Simulation summary

Compound  Symmetry  Case  Method  Remark  Highest phonon wavenumber at q = 0 (without LO–TO splitting) [1/cm]  experimental value
Ag3Si  Cmmm  -  MACE-MPA-0 (machine-learned potential)  without LO-TO splitting  175  -
Co2ScSn  Fm-3m  under 20 GPa  optB86b-vdW  without LO-TO splitting  309  -
Be3SeTe4Zn2  R3m  ε_[11-20] = -0.75%, uniaxial  PBEsol  without LO-TO splitting  522  -
pyrite-type lead(IV) oxide  -  shear strain of +3% between the [110] and [001] directions  PET-MAD-S 1.6+D3(BJ) (machine-learned potential)  without LO-TO splitting  560  unstrained PbO2 (P42/mnm): highest zone-centre phonon 653 cm⁻¹ (Raman)
ordered Si0.4375Ge0.5625  P3m1  ε_[0001] = +1.6%, uniaxial  PET-OMat-S (machine-learned potential)  without LO-TO splitting  463  -
ordered RhCd0.5Hg1.5  Cmmm  ε = +3% along [010], all other strain components zero  r²SCAN  without LO-TO splitting  152  -
rutile vanadium(IV) oxide  P42/mnm  -  r²SCAN  without LO-TO splitting  645  VO2 (low-temperature phase, P21/c): highest zone-centre phonon 710 cm⁻¹ (infrared-active, E perpendicular to a_m, infrared spectroscopy)
HfZr4  Immm  +2% biaxial strain in the (010) plane  HSE06  without LO-TO splitting  175  -
magnesia  P63/m  -  r²SCAN  without LO-TO splitting  685  MgO (rocksalt, Fm-3m): highest zone-centre phonon 396.5 cm⁻¹ (single crystal, 295 K, infrared reflectance)
AlMo5  Cmmm  -  EAM (force field)  without LO-TO splitting  301  -
HgNaS4Sb  I-4  -  HSE12s  without LO-TO splitting  392  -
Nb4C3N  P4/mmm  -  PET-MAD-S 1.6 (machine-learned potential)  without LO-TO splitting  560  -
BiS2Ti  P-6m2  -  LDA  without LO-TO splitting  428  -
CdCu2PbS2Se2  C2  -  r²SCAN  without LO-TO splitting  280  -
B19 MoRh  -  -  r²SCAN  without LO-TO splitting  218  -
BiF6Ga  R-3  +1% biaxial strain in (11-20), no Poisson relaxation  r²SCAN  doubtful: it relaxed to a cell whose proportions differ from the given one's by over 8%; without LO-TO splitting  582  -
SeOF2  P1  -  rVV10  without LO-TO splitting  931  -
ordered InP0.6As0.2Sb0.2  Cm  (001) in-plane biaxial strain of +1.5%  r²SCAN  without LO-TO splitting  317  -
Lu2Mn3NiSi4  C222  -  MACE-MPA-0 (machine-learned potential)  without LO-TO splitting  363  -
CrFeMn2Zr2  C2/m  -  MACE-MPA-0 (machine-learned potential)  without LO-TO splitting  339  -
ordered Cd0.8Hg0.2S0.8Te0.2  Imm2  -  PET-OMat-S (machine-learned potential)  without LO-TO splitting  259  -
FePTe  P21/c  -  MACE-MPA-0 (machine-learned potential)  without LO-TO splitting  312  -
CdSiSb2  I-42d  -  PBEsol  without LO-TO splitting  332  -
PdGa2  Fm-3m  -  r²SCAN  without LO-TO splitting  178  -
beta-trisilicon tetranitride  P63/m  ε_[0001] = -2%, uniaxial  PBEsol  without LO-TO splitting  1060  unstrained Si3N4 (beta, P63/m): highest zone-centre phonon 1045 cm⁻¹ (ceramic, 300 K, micro-Raman)
ordered AgIn0.5Ga0.5Se2  I-42m  -  SevenNet-l3i5 (machine-learned potential)  without LO-TO splitting  220  -
ordered ZrS1.5Te0.5  P3m1  same cell size and shape as Pt2S3Te  HSE06+D3(BJ)  doubtful: it relaxed to a cell whose proportions differ from the given one's by over 8%; without LO-TO splitting  408  -
NbW3  Immm  at 8 GPa  r²SCAN  without LO-TO splitting  276  -
MoN  P63/mmc  +2.4% biaxial strain in the (10-10) plane  HISS  without LO-TO splitting  634  -
Au3In  Pmmn  +0.75% biaxial strain in the (001) plane  PBEsol  without LO-TO splitting  154  -
Cd2Zn3SSe4  R3m  -4.5% biaxial strain in the (11-20) plane  Stillinger-Weber (force field)  without LO-TO splitting  444  -
Hf2PdW  P4/mmm  -  BEEF-vdW  without LO-TO splitting  167  -